When tetragonal Na2LiPSe4 (I-4, #82) is calculated with r²SCAN, the volume is 24.7 Å³/atom.
When monoclinic La4Zn4Mg3In (Pm, #6) is calculated with PET-OMat-S (machine-learned potential), the volume is 25.6 Å³/atom.
When monoclinic InPd4BiSb2 (Cc, #9) is calculated with PET-OMat-S (machine-learned potential), the volume is 21.5 Å³/atom.
We ran WC on tetragonal AgCuCdSiSe4 (I-4, #82) and found that its volume is 23.5 Å³/atom.
As measured, C10H8BrN3O2 (P21/m) has a volume of 11.25 Å³/atom (295 K, diffraction). We ran rVV10 on C10H8BrN3O2 (P21/m) and found that its volume is 10.5 Å³/atom.
We ran PBEsol on PtZn3 (I4/mmm) and found that its volume is 13.7 Å³/atom.
In experiments on AgAlSe2 (I-42d), the volume is 23.83 Å³/atom (diffraction). We ran r²SCAN on chalcopyrite silver aluminium diselenide and found that its volume is 24.6 Å³/atom.
We ran PBEsol on epsilon-iron monosilicide (P213, #198) (-1.5% uniaxial strain along [110]) and found that its volume is 10.7 Å³/atom.
Experiment gives C18H4Cl4N4S4 (P-1) at ambient pressure a volume of 13.47 Å³/atom (93 K, diffraction). When triclinic C18H4Cl4N4S4 (P-1, #2) (at 0.5 GPa) is calculated with r²SCAN+D3(BJ), the volume is 13.0 Å³/atom.
When orthorhombic Co3Ni7 (Amm2, #38) is calculated with PBEsol, the volume is 10.4 Å³/atom.
We ran PBEsol on monoclinic Zn6S2Se3Te (Pm, #6) and found that its volume is 22.2 Å³/atom.
We ran PBEsol on trigonal BaMnOsO6 (P312, #149) (-3% biaxial strain in the (0001) plane) (remark: doubtful) and found that its volume is 13.8 Å³/atom.
We ran PBEsol on trigonal Mn2FeCoNi2 (P3m1, #156) and found that its volume is 11.3 Å³/atom.
Experiment gives unstrained C4H5IN2O (P-1) a volume of 12.42 Å³/atom (296 K, diffraction). We ran rVV10 on triclinic C4H5IN2O (P-1, #2) (-3% biaxial strain in the (010) plane) and found that its volume is 11.3 Å³/atom.
We ran rVV10 on triclinic C18H12N2Se2 (P-1, #2) (at 6 GPa) and found that its volume is 8.7 Å³/atom.
When trigonal ordered Mg0.5Zn0.5Se (P3m1, #156) (+4.5% uniaxial strain along [0001]) is calculated with r²SCAN, the volume is 25.0 Å³/atom.